Within r2SCAN, orthorhombic YbGa [No. 63] is found to have a cell volume per atom of 24.0 A^3/atom. When YbGa (P4/mmm) is measured, the volume is 22.97 Å³/atom (diffraction). orthorhombic Mg$_3$PoS$_2$ [No. 36] was studied in r2SCAN, where its cell volume per atom equals 26.6 A^3/atom. hexagonal Ti$_5$NiSb$_3$ [No. 193] was studied in r2SCAN, where its cell volume per atom equals 17.3 A^3/atom. Within r2SCAN, LiMo2S4F [R-3m] is found to have a cell volume per atom of 17.1 A^3/atom. Cs2NaBiI6 [I4/m] was studied in r2SCAN+rVV10, where its cell volume per atom equals 44.9 A^3/atom. NaFe2CuAs2 [P4/nmm] was studied in r2SCAN, where its cell volume per atom equals 16.1 A^3/atom. hexagonal BaVS$_3$ [No. 194] was studied in r2SCAN, where its cell volume per atom equals 22.0 A^3/atom. In the lab, BaVS3 (Cmcm) shows a volume of 21.73 Å³/atom (diffraction). rhombohedral CsFeO$_2$ [No. 167] was studied in r2SCAN+U, where its cell volume per atom equals 18.6 A^3/atom. Within HSEsol, triclinic Ba$_2$Al$_6$Se$_{11}$ [No. 1] is found to have a cell volume per atom of 26.4 A^3/atom. AgMo6Te6 [C2/m] was studied in PBE, where its cell volume per atom equals 27.6 A^3/atom. When AgMo6Te6 (C2/m) is measured, the volume is 24.63 Å³/atom (diffraction). tetragonal Li$_2$BeCl$_4$ [No. 82] was studied in PBE, where its cell volume per atom equals 21.6 A^3/atom. Within r2SCAN+rVV10, rhombohedral LiTi$_2$AsTe$_2$ [No. 166] is found to have a cell volume per atom of 20.7 A^3/atom. Within r2SCAN, orthorhombic Cs$_2$GaAlH$_4$ [No. 26] is found to have a cell volume per atom of 23.1 A^3/atom. monoclinic AsTe$_2$ [No. 12] was studied in r2SCAN+rVV10, where its cell volume per atom equals 29.4 A^3/atom. Within r2SCAN+rVV10, RhSeI [P3m1] is found to have a cell volume per atom of 24.4 A^3/atom. Within r2SCAN, tetragonal Mo$_9$H [No. 119] is found to have a cell volume per atom of 14.4 A^3/atom. tetragonal YbFe$_2$Si$_2$ [No. 139] was studied in r2SCAN, where its cell volume per atom equals 15.3 A^3/atom. monoclinic Ba$_2$CePaO$_6$ [No. 12] was studied in r2SCAN, where its cell volume per atom equals 17.6 A^3/atom. Within r2SCAN, PrLuO3 [Cmcm] is found to have a cell volume per atom of 14.1 A^3/atom. Within r2SCAN+rVV10, ZrIBr2 [Pmmn] is found to have a cell volume per atom of 33.7 A^3/atom. orthorhombic Tl$_2$Cd$_2$Te$_3$ [No. 44] was studied in r2SCAN, where its cell volume per atom equals 33.9 A^3/atom. Within r2SCAN+rVV10, orthorhombic TlTaSe$_3$ [No. 20] is found to have a cell volume per atom of 26.6 A^3/atom. tetragonal Zr$_3$Mn$_2$ [No. 139] (no spin) was studied in r2SCAN, where its cell volume per atom equals 17.6 A^3/atom. tetragonal CuCo$_2$Se$_2$ [No. 139] was studied in r2SCAN, where its cell volume per atom equals 21.2 A^3/atom. Within PBE, orthorhombic Co$_2$S$_3$ [No. 60] is found to have a cell volume per atom of 13.6 A^3/atom. Within r2SCAN+U, tetragonal Mg$_4$Ni$_2$TiO$_8$ [No. 139] is found to have a cell volume per atom of 9.9 A^3/atom. Within r2SCAN, trigonal ZrW$_2$O$_8$ [No. 164] is found to have a cell volume per atom of 16.8 A^3/atom. Experimentally, ZrW2O8 (P213) has a volume of 17.44 Å³/atom (diffraction). monoclinic WS$_3$ [No. 11] was studied in r2SCAN+rVV10, where its cell volume per atom equals 19.7 A^3/atom. Mg2MnH6 [I4/mmm] was studied in r2SCAN, where its cell volume per atom equals 7.5 A^3/atom. rhombohedral NaGdTe$_2$ [No. 166] was studied in r2SCAN+rVV10, where its cell volume per atom equals 31.6 A^3/atom. Ni3Zn [Pm-3m] was studied in PBE, where its cell volume per atom equals 11.5 A^3/atom. hexagonal Yb$_5$Pt$_3$ [No. 193] was studied in r2SCAN, where its cell volume per atom equals 23.6 A^3/atom.